According to r²SCAN, barium metasilicate (C2/c) has a shear modulus G of 34 GPa and an E of 87 GPa.

At the r2SCAN+rVV10 level, Sn4Ge4SeS7(001) surface (P2_1) shows a surface energy σ of 0.27 J/m².

According to r2SCAN+rVV10, CuZn2 (P-3m1) has a theoretical density of 8.46 g cm⁻³, an energy above the convex hull of competing phases of 59 meV per atom, a cohesive energy of the solid of 2.56 eV per atom and a N(EF) of 0.19 per eV per atom. As measured, CuZn2 (danbaite, cubic) has a density of 7.36 g/cm³ (calculated from cell, X-ray).

According to HSE06+D3, diantimony trisulfide (Pnma) has a cell volume per atom of 23.0 A^3/atom. Experiment gives it a volume of 24.30 Å³/atom (diffraction).

According to r²SCAN, Cu3BeS4 (I-42m) (spin-orbit: if heavy) has a phonon-limited resistivity at 300 K along the most conductive direction (r2SCAN, with any spin-orbit correction) of 22.76 μΩ-cm, a ρ_max/ρ_min over directions (r2SCAN, SOC-corrected where applicable) of 1.14, an electron-phonon resistivity at 77 K in the Ziman approximation of 3.58 μΩ-cm, a temperature coefficient of the phonon-limited resistivity at 300 K (r2SCAN, with any spin-orbit correction) of 0.384 % per K, a Drude relaxation time at 300 K (r2SCAN, with any spin-orbit correction) of 15.8 fs and a ħω_p (r2SCAN, incl. any SOC correction) of 3.53 eV.

According to r²SCAN, InGa3N4 (P63mc) has a theoretical density of 6.40 g cm⁻³, an energy above the convex hull of competing phases of 29 meV per atom and a cohesive energy of the solid of 4.24 eV per atom.

At the r2SCANh level, GaAl3P2S3 (P2_1) shows a computed energy band gap of 3.64 eV.

According to ensemble Monte Carlo (on r2SCAN's valleys corrected by HSE06), zinc-blende BP (F-43m) (bands: hse06, direction: fastest, kelvin: 300, field: 100, length: 50) has a peak drift velocity vp of electrons of 1.39 10⁷ cm/s, a field strength at which the electron drift velocity rises to 90% of its maximum of 42 kV/cm, an electron velocity roll-off from the peak field Ep to 2E_p of 4 %, an electron drift velocity at 100 kV/cm of 1.39 10⁷ cm/s, an ensemble-averaged electron energy at a field strength of 100 kV/cm of 0.257 eV and an average electron velocity over the first 50 nm at 100 kV/cm of 1.68 10⁷ cm/s.